Computed values

Si1 Sn2 (space group Imma), uniaxially strained by +1% along [010], zero transverse strain
functional: SCAN
theoretical band gap: 0.00 eV

Mo2 Nb1 S8 W1 (space group Pmm2), -2% (010) biaxial strain
functional: r²SCAN
theoretical band gap: 0.00 eV

MnTe (space group I-4m2), at 6 GPa
functional: HSE
theoretical band gap: 2.26 eV
measured: MnTe (NiAs type, P63/mmc) at ambient pressure: band gap = 1.3 eV

zinc-blende GaAs (space group F-43m), -3% uniaxial strain along [001]
functional: GW (G0W0@LDA)
remark: doubtful: a single step from semilocal orbitals may not be sound here
theoretical band gap: 0.39 eV
measured: unstrained GaAs (sphalerite, F-43m): band gap = 1.43 eV (at Γ)

Ge1 Hf1 O8 Si2 (space group C2/m)
functional: HSE06@PBE
theoretical band gap: 5.20 eV

Ge1 O4 Si1 (space group C222_1), with the lattice vectors of SnSiO4
functional: HSE06@PBE
theoretical band gap: 5.99 eV

thortveitite (Sc2Si2O7) (space group C2/m)
functional: B3LYP
theoretical band gap: 6.50 eV

C1 N1 Ti2 (space group R-3m), (0001) in-plane biaxial strain of +3%, no out-of-plane cell relaxation
functional: RPBE
theoretical band gap: 0.00 eV

Mg1 O2 Sn1 (space group P4mm)
functional: PBE+D3(BJ)
theoretical band gap: 1.46 eV

Cd1 H2 Pb1 Sn1 (space group P3m1)
functional: GGA-PBE
theoretical band gap: 0.00 eV

HfSiO4 (space group Cmmm)
functional: GW (G0W0@PBE)
theoretical band gap: 3.76 eV
measured: HfSiO4 (amorphous): band gap = 6.0 eV

Hf1 O8 Ti1 Zr2 (space group P-42m), uniaxially strained by +3% along [001], zero transverse strain
functional: HSE
theoretical band gap: 4.96 eV

Cl6 Fe1 Sc1, 2D slab, biaxial in-plane strain ε = -1%
functional: HSE
theoretical band gap: 3.09 eV

CdZnSe2 (space group P-4m2)
functional: GGA-PBE
theoretical band gap: 0.69 eV
measured: CdZnSe2 (alloy, F-43m): band gap = 2.1 eV (experimental value quoted from Adachi's 2009 compilation)

cubic zirconium dioxide, external pressure of 6 GPa
functional: GW (G0W0@PBEsol)
theoretical band gap: 4.91 eV
measured: ZrO2 (cubic, Fm-3m) at ambient pressure: band gap = 5.7 eV

Mo2 Re1 S8 W1 (space group P3m1)
functional: PBE+D3(BJ)
theoretical band gap: 0.00 eV

Al2 Ga1 In3 N6 (space group P3m1), +1% (10-10) biaxial strain
functional: GGA-PBEsol
remark: doubtful: the gap is so narrow that the bands may be crossed or inverted
theoretical band gap: 0.14 eV

C1 Ge2 Sn1 Zr2 (space group I-4m2), -4.5% (001) biaxial strain
functional: r²SCAN
theoretical band gap: 0.00 eV

B2NP (space group P-6m2), at 6 GPa
functional: vdW-DF
theoretical band gap: 0.58 eV

Al1 Li2 Rh1 (space group F-43m), +2.4% [110] uniaxial strain
functional: vdW-DF
theoretical band gap: 0.00 eV

Au1 Cu4 In3 (space group P-6m2)
functional: GGA-PBEsol
theoretical band gap: 0.00 eV

zirconium titanate (ZrTiO4) (space group Cm)
functional: GLLB-SC
theoretical band gap: 5.49 eV
measured: ZrTiO4 (alloy, Pbcn): band gap = 3.65 eV (diffuse reflectance at room temperature)

Al4 As3 P1 (space group Pmm2), +0.75% (001) biaxial strain
functional: r²SCAN
theoretical band gap: 1.70 eV

Li2 Nb1 O6 Ta1 (space group R3), +2.25% (11-20) biaxial strain
functional: GGA-PBEsol
theoretical band gap: 3.32 eV